Calculated properties

formula & symmetry & method & result & experimental value \\
\hline
Cr1 Rh3 & No. 194 & DFT (r2SCAN) & largest spin moment within a sphere 2.55 μB & - \\
Cl10 Mn1 W2 & No. 15 & r2SCAN+U+rVV10 & largest spin moment within a sphere 4.41 μB & - \\
Ru5 Ti6 V1 & No. 71 & DFT (r2SCAN) & largest spin moment within a sphere 1.94 μB & - \\
Ca2 Cl8 Mn1 Sn1 & No. 10 & r2SCAN+U+rVV10 & largest spin moment within a sphere 4.51 μB & - \\
MnCoRhGa & F-43m & DFT (r2SCAN) & largest spin moment within a sphere 3.59 μB & - \\
C$_{12}$H$_{12}$CuN$_2$O$_6$ & No. 9 & r2SCAN+rVV10 & largest spin moment within a sphere 0.66 μB; mean spin splitting in the top 1 eV of filled states 0.001 eV; mean spin splitting in the bottom 1 eV of empty states 0.00 eV; best other order less best altermagnet 0.0 meV per magnetic atom & - \\
Lu1 O6 Pu1 Ra2 & No. 225 & r2SCAN+U & largest spin moment within a sphere 2.77 μB & - \\
CaAgFeF6 & P42nm & r2SCAN+U & largest spin moment within a sphere 4.09 μB; best other order less best altermagnet -0.9 meV per magnetic atom & - \\
Co1 Rh1 Si1 & No. 129 & DFT (r2SCAN) & largest spin moment within a sphere 1.54 μB & - \\
Pd1 Si1 U1 & No. 62 & DFT (r2SCAN) & largest spin moment within a sphere 2.32 μB; best other order less best altermagnet -19 meV per magnetic atom & ordered moment = 1.401 μB (for U, 3.5 K, neutron powder diffraction) \\
Mo1 Pd1 V2 & No. 123 & DFT (r2SCAN) & largest spin moment within a sphere 0.87 μB & - \\
ordered VI$_{1.5}$Br$_{0.5}$ & No. 12 & r2SCAN+U+rVV10 & largest spin moment within a sphere 2.62 μB & - \\